Simulation summary

With r2SCAN+U, we obtain for CuPdO2 (Pmna, orthorhombic) a volume of 11.6 Å3/atom.
With r²SCAN, we obtain for Cs3Au3Sn2 (R-3m, rhombohedral) a volume of 40.3 Å3/atom.
Calculations on YIn3O6 (P1) with r²SCAN yield a density of 6.48 g cm⁻³, a decomposition energy (negative if stable) of 19 meV atom⁻¹ and a cohesive energy of 5.17 eV per atom.
With r²SCAN, we obtain for Fe7Co8In (Pm-3m, cubic) a volume of 11.9 Å3/atom.
With r²SCAN, we obtain for Fe3CoGe4 (R3, rhombohedral) a K0 of 133 GPa.
Calculations on YFeRhGe2 (P4/nmm, tetragonal) with r²SCAN yield a shear modulus of elasticity of 56 GPa and an elastic modulus of 147 GPa.
With r²SCAN, we obtain for the (0 1 0) surface plane of Ti2Fe3Al (Cmcm, orthorhombic) an E_surf of 2.18 J/m^2.
Calculations on the (2 1 3) surface plane of AgMn2AlTe4 (I-4, tetragonal) with r2SCAN+rVV10 (remark: may be polar) yield an E_surf of 0.55 J/m^2.
Calculations on MgSb2Te4 (P-3m1, trigonal) with r2SCAN+rVV10 yield a magnetic moment per atom of 0.00 μB/atom.
Calculations on In3Te4I (C2, monoclinic) (light: sun, lifetime: 1, gap: HSE06, bands: semilocal) with AMSET (on r2SCAN's bands) yield an electron drift mobility in the PV cell of 116.7 cm²/Vs and a hole mobility (μh) of the cell's absorber of 31.6 cm²/Vs.
Calculations on MgNi2Bi (Cmcm, orthorhombic) with r2SCAN+rVV10 yield a density of 8.22 g cm⁻³, a decomposition energy (negative if stable) of 71 meV atom⁻¹, a cohesive energy of 3.63 eV per atom and a DOS at the Fermi level of 0.66 per eV per atom.
With r²SCAN, we obtain for SrTiC (Pmmn) an E_form of -0.38 eV per atom.
With r²SCAN, we obtain for CaGa2WTe6 (P-31m, trigonal) a density of 5.91 g cm⁻³, a decomposition energy (negative if stable) of 255 meV atom⁻¹, a cohesive energy of 3.31 eV per atom and a DOS at the Fermi level of 0.50 per eV per atom.
Calculations on NiTe2 (Fd-3m) (reaction: uptake_S) with the RPA on a reaction (on r2SCAN's orbitals) yield an energy released on reaction with solid S (RPA) of 0.27 eV per S atom.
In experiments on Sr2TiO4 (I4/mmm), the band gap is 3.5 eV (powder, UV-Vis against BaSO4). With HSE, we obtain for K2NiF4-type strontium orthotitanate a calculated bandgap energy of 3.52 eV.
With r²SCAN, we obtain for Hf3Ta2InGaSi (P2_1/m, monoclinic) a density of 12.26 g cm⁻³, a decomposition energy (negative if stable) of 37 meV atom⁻¹, a cohesive energy of 6.09 eV per atom and a DOS at the Fermi level of 0.38 per eV per atom.